Computed values

SnGe4Si [P3m1, #156] by AM05 (remark: doubtful: it includes the strain energy of another functional's geometry) → formation energy 0.1 eV/atom
spinel CdIn2O4 by DFT (PBEsol) → formation energy -1.5 eV/atom
24R-SiC by DFT (PBEsol) → formation energy -0.3 eV/atom [measured: SiC (β, cubic, F-43m): formation enthalpy -65.3 kJ/mol (298 K)]
AlBNSb [P-6m2] by DFT-LDA → formation energy 0.2 eV/atom
In2AlAsSb2 [P3m1] by MACE-MPA-0 (machine-learned potential) → formation energy -0.1 eV/atom
Pt10AuAlP2 [Pmmm, #47] by DFT (PBE) → formation energy -0.4 eV/atom
alpha-Si3N4 [P31c] by revPBE+D3(BJ) (remark: doubtful: it includes the strain energy of another functional's geometry) → formation energy -1.2 eV/atom [measured: formation enthalpy -828.7 kJ/mol (powder, 298.15 K, fluorine combustion calorimetry)]
Li2HfVO4 [P4/mmm, #123] by LAK (remark: doubtful: it includes the strain energy of another functional's geometry) → formation energy -2.8 eV/atom
Ta2WN3 [P3] by MS2 (remark: doubtful: it includes the strain energy of another functional's geometry) → formation energy -0.8 eV/atom
CuTaS3 [Amm2, #38] by DFT-LDA → formation energy -0.7 eV/atom
AgAlSSe [R3m, #160] by DFT (PBE) (remark: doubtful: it includes the strain energy of another functional's geometry) → formation energy -0.6 eV/atom
Ba2ZrTiO6 [Fm-3m, #225], initialized in the R3m phase by DFT (PBEsol) → formation energy -3.3 eV/atom
B2NAs [Amm2] by r2SCAN+D3(BJ) → formation energy 0.1 eV/atom
D019 Fe3Ge [P63/mmc] by DFT (PBEsol) → formation energy -0.1 eV/atom
Ba3ZrTi2O9 [Amm2] by MACE-MPA-0+D3(BJ) (machine-learned potential) → formation energy -3.4 eV/atom
FeTi2P2Cl2 [Cm, #8] by DFT (PBE) (remark: doubtful) → formation energy -0.8 eV/atom
Cs2SnF6 [P-3m1] by DFT-LDA (remark: doubtful: it includes the strain energy of another functional's geometry) → formation energy -3.0 eV/atom
Ca2ZrHfO6 [I4/m] by DFT (PBE) → formation energy -3.3 eV/atom
LaVN2Br2 [Pmm2, #25] by PET-OMat-S (machine-learned potential) (remark: doubtful: it includes the strain energy of another functional's geometry) → formation energy -1.1 eV/atom
Tl2CS [R-3m, #166] by DFT (PBE) (remark: doubtful: it includes the strain energy of another functional's geometry) → formation energy 0.9 eV/atom
YTaO4 [I-4m2, #119] by DFT (PBE) → formation energy -3.2 eV/atom [measured: YTaO4 (M' monoclinic, P2/c): formation enthalpy -2067 kJ/mol (powder, 298 K, oxide melt solution calorimetry with literature oxide enthalpies)]
MnGe3Se3Te [P4/mmm, #123] by DFT (PBE) (remark: not the ground state; doubtful: it includes the strain energy of another functional's geometry) → formation energy -0.2 eV/atom
Hf3P2S3 [P-62m, #189] by MACE-MPA-0 (machine-learned potential) → formation energy -1.1 eV/atom
AlB4As5 [Fmm2, #42] by PBE+D3(BJ) → formation energy 0.6 eV/atom